First-principles data

PBE+D3(BJ) gives W4S7Se (space group P3m1) (at 2 GPa) a CBM effective mass of 0.50 m0. DFT-PBE gives HgMnTe2 (space group R3m, No. 160) (remark: not the ground state; doubtful) a DOS near EF (about ±0.2 eV) of 0.144 states/eV per atom and a spin polarization near the Fermi level of -18.21 %. WC gives α-Ga ((100) biaxial strain, ε = +1%) (remark: doubtful) a DOS near EF (about ±0.2 eV) of 0.201 states/eV per atom. r²SCAN+rVV10 predicts that CdPt3 (space group Pm-3m) has a second-order elastic constant C44 of 81.88 GPa, a VRH Poisson's ratio of 0.374, a longitudinal wave speed cL in a polycrystal of 4.085 km/s, a transverse sound velocity vt of the polycrystalline aggregate of 1.833 km/s and a θD^el of 244.3 K. PET-MAD-S 1.6 (machine-learned potential) predicts that LaCd4K (space group F-43m, No. 216) has a B0 of 40 GPa. MACE-MPA-0+D3(BJ) (machine-learned potential) gives Bi2Sb2Se3Te3 (space group R3m, No. 160) ((0001) biaxial strain, ε = +1%) a strain energy of 1.117 meV atom⁻¹ and a mean biaxial stress (tension positive) of 0.586 GPa. SevenNet-0 (machine-learned potential) gives NbHfN2 (space group P-6m2, No. 187) a Hill shear modulus of 95.69 GPa, a VRH-averaged elastic modulus E of 258.8 GPa, a second-order elastic constant C11 of 368.4 GPa, a second-order elastic constant C12 of 231.2 GPa, a second-order elastic constant C13 of 231.3 GPa and a second-order elastic constant C33 of 540.9 GPa. optB88-vdW gives GaAgSeTe (space group R3m, No. 160) a formation energy of -0.03 eV/atom. HSE06@PBE predicts that a 2D slab of GaIn4AlTe3Se3 (-1.5% equibiaxial in-plane strain) has a computed minimum direct energy gap of 2.588 eV. DFT (LDA) gives Ta2O5 (space group Cmmm, No. 65) ((010) biaxial strain, ε = -1.5%) an a-axis lattice constant of 3.764 Å, a b of 13.07 Å, a c lattice constant of 3.791 Å, a ρ of 7.867 g/cm³, a mean nearest-neighbor separation of 1.914 Å and a distance from tantalum to the closest atom in its first coordination shell of 1.897 Å. When unstrained Ta2O5 (phase not stated) is measured, the density is 8.2 g/cm³ (printed as specific gravity). r²SCAN+rVV10 gives 2H-MoTe2 (space group P6_3/mmc, No. 194) (+2.4% strain applied along the [1-100] axis) a harmonic mean of the directional hole effective masses of 1.243 m0, a strain energy of 5.208 meV atom⁻¹ and a σ (uniaxial, tension positive) of 2.667 GPa. DFT-HSE06 predicts that GeSi7 (space group Pmm2) has a computed minimum direct energy gap of 1.235 eV. PET-OMat-S (machine-learned potential) gives a 2D slab of TaZrSe4 (+1.6% equibiaxial in-plane strain) a strain energy of 5.081 meV atom⁻¹ and a mean in-plane 2D stress (positive = tensile) of 1.299 N/m. HSEsol predicts that MnTe (space group P6_3/mmc, No. 194) (+2% strain applied along the [11-20] axis) (remark: not the ground state) has a highest spin magnetic moment among all atomic sites of 4.268 μB. Experiment gives MnTe (P63/mmc) an ordered moment of 4.62 μB (for Mn, at 2 K, by neutron diffraction, on a single crystal). DFT-PBE gives CdAs (space group Pbca) an a-axis lattice constant of 6.095 Å, a b of 7.922 Å, a c lattice constant of 8.161 Å, a ρ of 6.315 g/cm³, a mean nearest-neighbor separation of 2.576 Å and a shortest interatomic distance involving Cd of 2.672 Å. In the lab, CdAs (Pbca) shows a = 5.993, b = 7.819, c = 8.011 Å (powder, X-ray diffraction, on the paper's own axes) and a density of 6.63 g/cm³ (orthorhombic). PBE+D3(BJ) predicts that MoWS3Te (space group P3m1, No. 156) ((0001) biaxial strain, ε = +1%) has a volume per atom of 19.2 Å³/atom. DFT-r2SCAN predicts that ordered Sn0.125Ge0.125Si0.75 (space group R3m, No. 160) (3 GPa) has a lowest q = 0 optical phonon frequency ν_opt (minus sign if imaginary) of 89.57 1/cm. r²SCAN+rVV10 predicts that CuO (space group Cmce, No. 64) ((001) biaxial strain, ε = -1.2%) has an a-axis lattice constant of 3.860 Å, a b of 5.134 Å, a c lattice constant of 7.910 Å, a ρ of 6.741 g/cm³, a mean nearest-neighbor separation of 1.940 Å and a distance from oxygen to the closest atom in its first coordination shell of 1.940 Å. As measured, unstrained CuO (C2/c) has a density of 6.5 g/cm³ (298 K). DFT-PBE gives LiPO2 (space group R-3m, No. 166) a computed minimum direct energy gap of 1.508 eV. DFT-PBE predicts that SnGeTi2O8 (space group Pmmm, No. 47) (+0.8% strain applied along the [001] axis) (remark: doubtful: it includes the strain energy of another functional's geometry) has a strain energy of -2.343 meV atom⁻¹. DFT-PBEsol gives FePI (space group Pmn21) (+1% uniaxial strain along [010]) a computed minimum direct energy gap of 0.666 eV. DFT-PBE predicts that monoclinic NaOH (space group P21/m) (+2% biaxial strain in the (001) plane, other dimensions held) has a strain energy of 2.571 meV atom⁻¹ and a mean biaxial stress (tension positive) of 1.767 GPa. DFT-PBE predicts that MoTaC2 (space group P4/mmm, No. 123) has a volume per atom of 10.8 Å³/atom. DFT (LDA) gives MoPt2SnS8 (space group Cm, No. 8) (remark: doubtful: it includes the strain energy of another functional's geometry) a formation energy of -0.47 eV/atom.